Within DFT-PBEsol, SrBeSbH (P3m1) is found to have a computed electronic band gap of 1.4 eV.
Within vdW-DF-cx, powellite (calcium molybdate) (+1% (110) biaxial strain) is found to have a computed electronic band gap of 3.6 eV. Experimentally, unstrained CaMoO4 (tetragonal scheelite, I41/a) has a band gap of 3.79 eV (powder, UV-vis diffuse reflectance).